First-principles data

triclinic C₇H₆N₄S (space group P-1)
functional: rVV10
mean atomic volume: 10.6 Å^3/atom
measured: volume = 11.13 Å³/atom (100 K, diffraction)

rhombohedral BaIrF₆ (space group R-3m), +3% [11-20] uniaxial strain
functional: DFT-PBEsol
mean atomic volume: 14.7 Å^3/atom
measured: unstrained BaIrF6 (R-3): volume = 14.38 Å³/atom (293 K, diffraction)

tetragonal SrSb₄O₆Br₂ (space group I4/mmm)
functional: vdW-DF3-opt1
mean atomic volume: 17.7 Å^3/atom

hexagonal CuZnAs (space group P6₃mc), (11-20)-plane biaxial strain: -1.5%
functional: DFT-r2SCAN
mean atomic volume: 17.4 Å^3/atom

triclinic ordered Cd₀.₂₅Hg₀.₂₅Zn₀.₅Te₀.₅Se₀.₅ (space group P1)
functional: DFT-PBEsol
mean atomic volume: 27.9 Å^3/atom

cubic SiBr₄ (space group I-43m), P = 1 GPa
functional: PET-MAD-S 1.6+D3(BJ) (machine-learned potential)
mean atomic volume: 34.1 Å^3/atom
measured: SiBr4 (P21/c) at ambient pressure: volume = 33.91 Å³/atom (147 K, diffraction)

Sr2ZrPbO6 (space group P21/c)
functional: DFT-r2SCAN
mean atomic volume: 14.3 Å^3/atom

cubic Ca₆Zn₂N (space group Fm-3m)
functional: DFT-HSE06
mean atomic volume: 28.2 Å^3/atom

trigonal ordered GaSb₀.₅P₀.₅As (space group P3m1)
functional: DFT-r2SCAN
mean atomic volume: 25.1 Å^3/atom

Li2ZrF6 (space group P-31m)
functional: DFT-HSE06
mean atomic volume: 11.2 Å^3/atom
measured: volume = 11.09 Å³/atom (diffraction)

Ga8N3As4Sb (space group P3m1)
functional: DFT-r2SCAN
mean atomic volume: 19.0 Å^3/atom

ilmenite ZnSnO₃
functional: DFT-r2SCAN
mean atomic volume: 11.5 Å^3/atom

orthorhombic Cs₂Na₂HfTe₄ (space group C222)
functional: MACE-MPA-0 (machine-learned potential)
mean atomic volume: 44.6 Å^3/atom

orthorhombic Sc₃S (space group Cmcm), -3% [010] uniaxial strain
functional: DFT-r2SCAN
mean atomic volume: 19.7 Å^3/atom

C4H6N2S2Sn (space group Pmmn)
functional: SevenNet-0+D3(BJ) (machine-learned potential)
mean atomic volume: 13.0 Å^3/atom
measured: volume = 13.92 Å³/atom (174 K, diffraction)

c-BP
functional: GFN1-xTB (tight binding)
mean atomic volume: 12.0 Å^3/atom
measured: volume = 11.68 Å³/atom (diffraction)

cubic Cs₃SO₄H (space group P-43m)
functional: r2SCAN+rVV10
mean atomic volume: 23.0 Å^3/atom

tetragonal MgAu₂F₁₂ (space group P-4m2), P = 1.5 GPa
functional: r2SCAN+D3(BJ)
mean atomic volume: 14.3 Å^3/atom

tetragonal TaPt₈ (space group I4/mmm)
functional: PET-OMat-S (machine-learned potential)
mean atomic volume: 15.7 Å^3/atom

orthorhombic Hf₃ZrC₃N (space group Amm2)
functional: BEEF-vdW
mean atomic volume: 12.5 Å^3/atom

tetragonal La₂Ru₃CoZn₄ (space group P-4m2)
functional: PET-OMat-S (machine-learned potential)
mean atomic volume: 18.5 Å^3/atom

tetragonal Ba₂Pt₃CuSn₄ (space group P-4m2)
functional: DFT-PBEsol
mean atomic volume: 23.5 Å^3/atom

orthorhombic TaV₂Si₆ (space group C222)
functional: DFT-PBEsol
mean atomic volume: 13.2 Å^3/atom

tetragonal Li₂BeSnSe₄ (space group I-4), P = 1.5 GPa
functional: rev-vdW-DF2
mean atomic volume: 22.3 Å^3/atom